Computed values

* Cu₅In₂Al₃O₁₀ (#12): DFT-HSE06 calculated Eg (direct) 2.69 eV, calculated SOC-corrected band gap 2.66 eV
* GaIrV₂O₈ (#12): r²SCAN+U calculated Eg (direct) 1.63 eV
* Pb₂ZrTcO₆ (#14): DFT-HSE06 calculated Eg (direct) 2.81 eV
* Ca₄Cd₂As₂Te₃ (#164): DFT-HSE06 calculated Eg (direct) 1.54 eV, calculated SOC-corrected band gap 1.34 eV
* Be2B2O5 (C2): DFT-HSE06 calculated Eg (direct) 8.54 eV, mass per unit volume 3.23 g/cc, decomposition energy (negative if stable) 113 meV per atom
* B₁₄O (#160): DFT-HSE06 calculated Eg (direct) 2.61 eV
* Cu₂SiSe₃ (#9): DFT-HSE06 calculated Eg (direct) 1.22 eV, calculated SOC-corrected band gap 1.19 eV, mass per unit volume 5.16 g/cc, decomposition energy (negative if stable) -16 meV per atom [experiment: Cu2SiSe3 (β, monoclinic, Cc): density 5.15 g/cm³]
* hübnerite (manganese tungsten oxide): r²SCAN+U calculated Eg (direct) 2.68 eV, calculated SOC-corrected band gap 2.55 eV
* BiZnReO₇ (#147): DFT-HSE06 calculated Eg (direct) 2.54 eV, calculated SOC-corrected band gap 2.55 eV
* LaBN₂ (#2): DFT-HSE06 calculated Eg (direct) 3.41 eV, calculated SOC-corrected band gap 3.24 eV
* Na₂Ti₄O₉ (sodium tetratitanate) (#2): DFT-HSE06 calculated Eg (direct) 4.95 eV
* CaMgW₂N₄ (#164): DFT-HSE06 calculated Eg (direct) 1.95 eV, calculated SOC-corrected band gap 1.11 eV
* PbHfO₃ (lead hafnium oxide) (#161): r²SCAN+rVV10 calculated Eg (direct) 3.39 eV [experiment: PbHfO3 (perovskite, Pbam): band gap 3.4 eV (optical measurement)]
* Li2O2 (P-62m): DFT-HSE06 calculated Eg (direct) 5.20 eV [experiment: Li2O2 (P63/mmc): optical gap 3.0 eV (powder, 295 K, UV/Vis diffuse reflectance)]
* RuPt₂Sb₂As₂Te₂ (#61): DFT-HSE06 calculated Eg (direct) 0.58 eV, calculated SOC-corrected band gap 0.36 eV
* BaNi3Co2O10 (C2/m): DFT-HSE06 calculated Eg (direct) 2.82 eV, mass per unit volume 4.71 g/cc, decomposition energy (negative if stable) 86 meV per atom
* NaLiIn₂Te₄ (#82): HSE06+D3 calculated Eg (direct) 2.36 eV, calculated SOC-corrected band gap 2.09 eV, mass per unit volume 4.77 g/cc, decomposition energy (negative if stable) 49 meV per atom
* BaZr(BO₃)₂ (barium zirconium borate) (#148): DFT-HSE06 calculated Eg (direct) 6.16 eV, mass per unit volume 4.36 g/cc, decomposition energy (negative if stable) -25 meV per atom
* Cu2SiO3 (P212121): DFT-HSE06 calculated Eg (direct) 3.40 eV, mass per unit volume 3.16 g/cc, decomposition energy (negative if stable) 49 meV per atom
* ZnGa2SiP4 (I-42m): DFT-HSE06 calculated Eg (direct) 2.17 eV, calculated SOC-corrected band gap 2.15 eV, mass per unit volume 3.75 g/cc, decomposition energy (negative if stable) 2 meV per atom
* KTaAs₂ (#115): DFT-HSE06 calculated Eg (direct) 1.16 eV
* IrAs₂ (iridium diarsenide) (#13): DFT-HSE06 calculated Eg (direct) 1.19 eV, calculated SOC-corrected band gap 0.82 eV [experiment: IrAs2 (P21/c): optical gap 1.0 eV (300 K, direct, approximate)]
* SrLaSbSe₄ (#62): DFT-HSE06 calculated Eg (direct) 1.81 eV, calculated SOC-corrected band gap 1.64 eV
* Ba₃SnO₄ (#31): DFT-HSE06 calculated Eg (direct) 3.60 eV, calculated SOC-corrected band gap 2.90 eV, mass per unit volume 6.11 g/cc, decomposition energy (negative if stable) 75 meV per atom